PBE predicts that the lutetium erbium vanadium boride Lu₄ErV₂B₇ in No. 65 has a volume per atom of 15 Å^3/atom. PBEsol gives the lanthanum cobalt copper antimonide La₂CoCuSb₄ in No. 115 (-0.75% biaxial strain in the (001) plane) a volume per atom of 24 Å^3/atom. WC gives the aluminum gallium oxide AlGaO₃ in No. 161 (+1.2% biaxial strain in the (0001) plane) a calculated energy gap of 3.9 eV. Experimentally, AlGaO3 (alloy, R-3c) has a band gap of 6.45 eV (film, XPS energy-loss onset). PBE gives intermetallic Ni₃Fe in No. 166 (+2% biaxial strain in the (0001) plane) a magnetic moment per atom of 1.1 μB/atom. As measured, unstrained Ni3Fe (Pm-3m) has a saturation moment per atom of 1.183 μB (magnetic induction). MACE-MPA-0 (machine-learned potential) predicts that the cadmium mercury zinc sulfide CdHgZn₂S₄ in No. 156 (-1% biaxial strain in the (0001) plane) has a volume per atom of 23 Å^3/atom. BLYP predicts that MnFeCo in I4mm (-2% uniaxial strain along [110]) (remark: doubtful) has a magnetic moment per atom of 0.5 μB/atom. HSE06 predicts that Mg2CdPbO4 in P4mm has a calculated minimum direct band gap of 2.138 eV. PBEsol predicts that Fe3CoB2 in Fmm2 has a volume per atom of 9 Å^3/atom. PET-OMat-S (machine-learned potential) predicts that a 2D sheet of lead bromide PbBr₂ has a mean in-plane stiffness (2D Young's modulus) of 14.28 N/m. PET-OMAD-S (machine-learned potential) gives the zirconium titanium nitride ZrTiN₂ in No. 166 a volume per atom of 11 Å^3/atom. PBE predicts that a 2D sheet of Sn₃GeSSe₂Te (remark: doubtful) has a CBM depth below vacuum of 3.5 eV. mBJ predicts that CdK₂Se₂O₆ in No. 166 (+1% biaxial strain in the (0001) plane) has a calculated minimum direct band gap of 5.375 eV. r2SCAN predicts that SnSi₄CGe₄ in No. 160 has a density of states N(E) averaged over approximately EF ± 0.2 eV of 0.070 states/eV per atom. PBE+D3(BJ) gives HfTiSe₂Te₂ in No. 6 a calculated density of 7.160 g cm⁻³, an average distance from each atom to its closest neighbor of 2.648 Å, a unit-cell edge length a of 6.297 Å, a cell length b of 3.678 Å, a unit-cell parameter c of 6.404 Å and a β angle of the conventional unit cell of 90.21 degrees. r2SCAN gives intermetallic AuAg₂In₂ in No. 41 a longest Ag bond length in the first coordination shell of 3.172 Å. PET-OMAD-S (machine-learned potential) predicts that the silver tantalum phosphide AgTaP₂ in No. 166 has an E_form of -0.2 eV per atom.